Crystal	Symmetry	Case	experiment	Method	Remark	Result
Ag2ZnSiS4	I-4	-	Ag2ZnSiS4 (Pc): optical gap 3.28 eV (at an unstated temperature, by diffuse reflectance spectroscopy)	DFT-LDA	-	calculated smallest direct gap 1.557 eV
FeCsF6	R-3m	-	-	r2SCAN+rVV10	-	volume 16.4 Å³ per atom
MoVSb4	Cm	-	-	OFR2	-	formation energy -0.07 eV per atom
Zn4PbS4Te	R3m	-	-	optB88-vdW	-	density of states within about 0.2 eV of the Fermi level 0.142 states/eV per atom
Si2Al	P4/mmm	-	-	SOGGA	-	resistivity times mean free path, ρλ (in the basal plane) 5.505 10⁻¹⁶ Ω m²; resistivity times mean free path, ρλ (along c) 5.498 10⁻¹⁶ Ω m²
CoTa2	I4/mcm	ε_biax = +2% in the (110) plane	-	hybrid DFT (HSE06)	-	lowest optical phonon at the zone centre (negative if imaginary) 79.18 cm⁻¹
SrPbSeO6	P312	-	-	PET-OMat-S (machine-learned potential)	without LO-TO splitting	highest zone-center phonon frequency 622 cm⁻¹
MoTiSi3C5	P3m1	ε_biax = +1% in the (0001) plane	-	DFT (PBEsol)	-	density of states within about 0.2 eV of the Fermi level 0.333 states/eV per atom; energy relative to the unstrained cell 3.025 meV/atom; mean in-plane stress, positive in tension 4.286 GPa
Cd5Se3Te2	R3m	-	-	PET-OMAD-S (machine-learned potential)	-	volume 30.5 Å³ per atom
AuRb4Cl3	Pm-3m	cell parameters taken from K4AuCl3	-	hybrid DFT (HSE06)	-	calculated band gap 4.06 eV
Al4P2AsSb	I-4	-	-	hybrid DFT (HSE06)	-	formation energy -0.56 eV per atom
MnZn2CoSe4	P-42m	-0.75% uniaxial strain along [001]	-	DFT (PBEsol)	doubtful	lowest optical phonon at the zone centre (negative if imaginary) 57.63 cm⁻¹
Mg3BeSeTeS2	Cm	-	-	DFT (r2SCAN)	-	calculated smallest direct gap 3.138 eV
Pb6S5Te	C2/m	-	-	r2SCAN+rVV10	-	calculated band gap 0.60 eV
CsScO2	P4/nmm	-	-	DFT (PBEsol)	without LO-TO splitting	highest zone-center phonon frequency 758 cm⁻¹
MnFr2I2Cl4	I4/mmm	-	-	MGGAC	-	calculated band gap 0.00 eV
In2Ag2SeS3	C2	ε_biax = +0.5% in the (001) plane	-	hybrid DFT (HSE06)	-	volume 25.7 Å³ per atom
InRh2Ta2	I4/mmm	-	-	DFT (r2SCAN)	-	volume 16.9 Å³ per atom
Al2GaIn2N5	R3m	under uniaxial strain of -1% in the [1-100] direction	-	DD-r2SCANH	-	calculated band gap 2.32 eV
HfGeS2	R-3m	on the lattice of HfSnS2	-	DFT (r2SCAN)	without LO-TO splitting	highest zone-center phonon frequency 333 cm⁻¹
NiTa	Cmcm	-	-	hybrid DFT (HSE06)	-	formation energy -0.13 eV per atom
MoTiSSe3	P3m1	-	-	DFT-LDA	-	volume 19.3 Å³ per atom
SnLa2SrO6	R3	-	-	hybrid DFT (HSE06)	without LO-TO splitting	highest zone-center phonon frequency 601 cm⁻¹
Sn2S2SeTe	P3m1	-	-	rVV10	-	elastic constant C33 32.44 GPa; elastic constant C44 7.71 GPa; Poisson's ratio (Hill average) 0.327